Computed values

Compound & Symmetry & Case & Theory & Result & lab value \\
\hline
Al3ScN4 & P-43m & - & PBEsol & a 4.500 angstrom; ρ 3.316 g/cm3; ⟨dNN⟩ 1.934 angstrom; mean separation ⟨d⟩ between scandium and its 4 closest neighbors 2.048 angstrom & - \\
Ti2CN & P4/mmm & - & PBE & a 3.035 angstrom; lattice parameter c 4.291 angstrom; ρ 5.116 g/cm3; ⟨dNN⟩ 2.145 angstrom; shortest nearest-neighbor distance 2.145 angstrom & - \\
Pb3CuZr5 & P63/mcm & - & PBE & a 8.784 angstrom; lattice parameter c 5.956 angstrom & - \\
6H-CdI2 & P3m1 & Se substituting for I (site 3 of 6), 16.7% Se & PBE+D3(BJ) & a 4.200 angstrom; lattice parameter c 19.64 angstrom; average distance from the dopant site to its 3 nearest neighbors 2.737 angstrom; atomic volume change ΔΩ/Ω0 -6.095 % & - \\
CuAu-I ordered InGaAs2 & P-4m2 & Si substituting for As, 1 in 16 & LDA & a 4.101 angstrom; lattice parameter c 5.852 angstrom; average distance from the dopant site to its 4 nearest neighbors 2.454 angstrom; atomic volume change ΔΩ/Ω0 -0.390 % & - \\
Li2KPS4 & I-42m & - & PBE & a 6.509 angstrom; lattice parameter c 8.273 angstrom; ρ 2.011 g/cm3; ⟨dNN⟩ 2.318 angstrom; shortest nearest-neighbor distance 2.063 angstrom & - \\
AlGa2InO6 & R3 & - & PBE & a 5.134 angstrom; lattice parameter c 13.62 angstrom & - \\
AlBN2 & P3m1 & scandium-for-aluminum substitution (Sc_{Al}) (site 1 of 2), -2% biaxial strain in the (0001) plane (indexed on the ordered cell), 1 in 8 & PBEsol & a 2.785 angstrom; lattice parameter c 9.556 angstrom; average distance from the dopant site to its 4 nearest neighbors 1.947 angstrom; atomic volume change ΔΩ/Ω0 1.548 % & - \\
AgNi7 & Fm-3m & cobalt-for-nickel substitution (Co_{Ni}) (next to 2 Ag and 10 Ni), Co doping level: 14.3% & PBEsol & a 7.097 angstrom; average distance from the dopant site to its 12 nearest neighbors 2.509 angstrom; atomic volume change ΔΩ/Ω0 0.060 % & - \\
AlFe2B2 & Cmmm & - & PBEsol & a 2.901 angstrom; unit cell dimension b 11.01 angstrom; lattice parameter c 2.813 angstrom; ρ 5.928 g/cm3; ⟨dNN⟩ 2.001 angstrom; shortest nearest-neighbor distance 1.744 angstrom & a = 2.923, b = 11.046, c = 2.875 Å (diffraction, on the paper's own axes) \\
NbTa3N4 & Cmm2 & sulfur-for-nitrogen substitution (S_{N}) (next to 2 Nb and 4 Ta), S doping level: 25% & PBE & a 5.995 angstrom; unit cell dimension b 6.094 angstrom; lattice parameter c 5.311 angstrom; average distance from the dopant site to its 6 nearest neighbors 2.366 angstrom; atomic volume change ΔΩ/Ω0 10.95 % & - \\
strontium hydride bromide & P4/nmm & - & r2SCAN & a 4.228 angstrom; lattice parameter c 7.326 angstrom; ρ 4.273 g/cm3; ⟨dNN⟩ 2.750 angstrom; shortest nearest-neighbor distance 2.519 angstrom & a = 4.254, c = 7.29 Å (diffraction), density 4.22 g/cm³ (PbClF type, 298 K) \\
Zn4CdSe5 & I-4m2 & - & PBEsol & a 4.032 angstrom; lattice parameter c 28.77 angstrom; ρ 5.459 g/cm3; ⟨dNN⟩ 2.461 angstrom; shortest nearest-neighbor distance 2.441 angstrom & - \\
B2 ZrCu & - & - & PBEsol & a 3.226 angstrom; ρ 7.654 g/cm3; ⟨dNN⟩ 2.794 angstrom; mean separation ⟨d⟩ between zirconium and its 8 closest neighbors 2.794 angstrom & a = 3.262 Å (CsCl type); ZrCu (amorphous): density 7.3 g/cm³ (melt-spun metallic glass ribbon) \\
Zr2HfCN2 & Imm2 & - & PBEsol & a 3.235 angstrom; unit cell dimension b 4.564 angstrom; lattice parameter c 9.723 angstrom; ρ 9.276 g/cm3; ⟨dNN⟩ 2.274 angstrom; shortest nearest-neighbor distance 2.256 angstrom & - \\
antiperovskite Mn3AlN & Pm-3m & - & PBEsol & a 3.724 angstrom & a = 3.854 Å (polycrystal, 298 K, XRD) \\